Simulation summary

Al4As3Sb (R3m, no. 160), P = 8 GPa by GGA-PBEsol => calculated Eg 0.30 eV
Al2GaN3 (P3m1, no. 156), +1.5% shear deformation between [11-20] and [1-100] by PET-OMat-S+D3(BJ) (machine-learned potential) => E_strained − E_unstrained 1.068 meV atom⁻¹, shear stress τ 2.073 GPa
gold monobromide (P42/ncm, no. 138), -2% [100] uniaxial strain by PBE+D3(BJ) => softest optical mode frequency at q = 0 (negative if unstable) 21.22 cm⁻¹, one-third of the trace of the high-frequency dielectric tensor 6.407, n∞ (orientational average) 2.531
BrPZn2, two-dimensional (2D) nanosheet, uniaxial Δa/a0 = +0.75%, with a the shortest lattice vector by HSE06@PBE (remark: doubtful) => ionization energy 4.83 eV
Ca2SbSn (Amm2, no. 38) by DFT-LDA => ΔEf -0.79 eV atom⁻¹
B2 RuV (Pm-3m, no. 221) by r2SCAN meta-GGA => K0 274 GPa
As2Ga2In3Sb3 (Imm2, no. 44) by GGA-PBE => mean atomic volume 31.1 A^3/atom
ILa2Ni2 (P-6m2, no. 187), (11-20) biaxial strain, ε∥ = -2.25%, ε⊥ = 0 by GGA-PBEsol => near-Fermi-level density of states (DOS, window half-width ≈ 0.2 eV) 0.914 states/eV per atom, E_strained − E_unstrained 11.11 meV atom⁻¹
Al2FeNi2Zn (Pm, no. 6), +2% [001] uniaxial strain by GGA-PBE => near-Fermi-level density of states (DOS, window half-width ≈ 0.4 eV) 0.637 states/eV per atom, spin polarization near the Fermi level -11.24 %, largest local spin magnetic moment μ_spin 0.913 μ_B, E_strained − E_unstrained 2.629 meV atom⁻¹, tension-positive uniaxial stress 3.357 GPa
PtSTe3Ti, two-dimensional (2D) nanosheet, isotropic in-plane strain of +1.5% by GGA-PBEsol (remark: doubtful) => near-Fermi-level density of states (DOS, window half-width ≈ 0.2 eV) 0.208 states/eV per atom
Sr2Co2O5 (P4/mmm), no spin by GGA-PBE => mean atomic volume 12.1 A^3/atom; vs measured: Sr2Co2O5 (Ima2): volume 13.36 Å³/atom (diffraction)
InN4Sc2Y (Cmmm, no. 65) by PBE0 => calculated minimum direct energy gap 2.552 eV
As3In5N2 (R3m, no. 160), -0.8% [0001] uniaxial strain by r2SCAN meta-GGA => mean atomic volume 22.8 A^3/atom
Cr2Cs4S5 (Cm, no. 8) by HSE06 hybrid DFT => largest local spin magnetic moment μ_spin 2.650 μ_B
HfS4Zr (P-4m2, no. 115) by GGA-PBE => volumetric mass density 5.338 g/cc, average nearest-neighbor distance ⟨dNN⟩ 2.541 angstrom, lattice parameter along the a axis 4.395 angstrom, lattice constant c 6.408 angstrom, mean distance between the sulfur site and the 2 closest atoms 2.541 angstrom
AsNaSe2 (R-3m, no. 166) by r2SCAN meta-GGA => Voigt–Reuss–Hill shear modulus 29.63 GPa, Young's modulus E in the Hill approximation 73.01 GPa, elastic stiffness constant C11 99.12 GPa, elastic stiffness constant C12 22.59 GPa, elastic stiffness constant C13 25.22 GPa
GeK2Li2Se4 (Fddd, no. 70) by HSEsol => calculated Eg 2.24 eV
ZnPbS2 (P4mm), at 3 GPa by DFT-LDA => average electron speed at the Fermi level 5.085 10⁵ m/s
BaO6PbTi2 (Pmm2, no. 25), (100) biaxial strain, ε∥ = +3%, ε⊥ = 0 by GGA-PBE => calculated Eg 2.19 eV
GeSiTiZr (Pmmm, no. 47) by PET-OMat-S (machine-learned potential) => mean atomic volume 17.2 A^3/atom
SeTeZn2 (P3m1, no. 156), +1.5% shear deformation between [1-100] and [0001] by PBE+D3(BJ) => calculated Eg 0.61 eV; vs measured: unstrained ZnSe0.5Te0.5 (alloy, F-43m): band gap 2.3 eV
O5TaV (I4mm, no. 107) by SevenNet-0 (machine-learned potential) => mean atomic volume 17.6 A^3/atom; vs measured: O5TaV (Pnma): volume 16.19 Å³/atom (diffraction)
AsCo4Sb3Zr4 (P-43m, no. 215) by PET-OMat-S (machine-learned potential) => Voigt–Reuss–Hill shear modulus 80.85 GPa, Young's modulus E in the Hill approximation 201.8 GPa, elastic stiffness constant C11 267.9 GPa, elastic stiffness constant C12 66.50 GPa, elastic stiffness constant C44 69.79 GPa, Poisson's ratio (Hill) 0.248
cubic SRO (Pm-3m, no. 221) by GGA-PBEsol (remark: not the ground state; doubtful) => largest local spin magnetic moment μ_spin 1.012 μ_B; vs measured: SrRuO3 (perovskite, Pnma): ordered moment 1.4 μB (for Ru, neutron diffraction)
AsHgNSi (P3m1, no. 156) by GGA-PBE => mean atomic volume 19.4 A^3/atom
LaP2Pd2 (I4/mmm, no. 139), +1.2% (001) biaxial strain by PET-OMat-S (machine-learned potential) => mean atomic volume 18.0 A^3/atom
MoTi (Cmmm, no. 65) by GGA-PBEsol => near-Fermi-level density of states (DOS, window half-width ≈ 0.2 eV) 1.218 states/eV per atom, average electron speed at the Fermi level 4.382 10⁵ m/s
Cd2GeLi4PbS8 (Pm, no. 6), P = 0.5 GPa by r2SCAN meta-GGA => lattice parameter along the a axis 6.473 angstrom, cell parameter along the b axis 7.922 angstrom, lattice constant c 6.903 angstrom, volumetric mass density 3.701 g/cc, average nearest-neighbor distance ⟨dNN⟩ 2.366 angstrom, mean distance between the lead site and the 4 closest atoms 2.492 angstrom
rock-salt HfN (Fm-3m) by CHGNet 0.3.0 (machine-learned potential) => mean atomic volume 11.6 A^3/atom; vs measured: volume 11.53 Å³/atom (diffraction)
Zn4S2SeTe (Pmm2), -2% biaxial strain in the (010) plane by GGA-PBEsol => lattice parameter along the a axis 3.900 angstrom, cell parameter along the b axis 4.044 angstrom, lattice constant c 10.91 angstrom, volumetric mass density 5.137 g/cc, average nearest-neighbor distance ⟨dNN⟩ 2.379 angstrom, distance from selenium to the closest atom in its first coordination shell 2.414 angstrom
rock-salt SrTe (Fm-3m), +1.5% biaxial strain in the (001) plane by SevenNet-0 (machine-learned potential) => mean atomic volume 39.0 A^3/atom
CoCuMnPt (Pmmm, no. 47) by MACE-MPA-0 (machine-learned potential) => ΔEf -0.12 eV atom⁻¹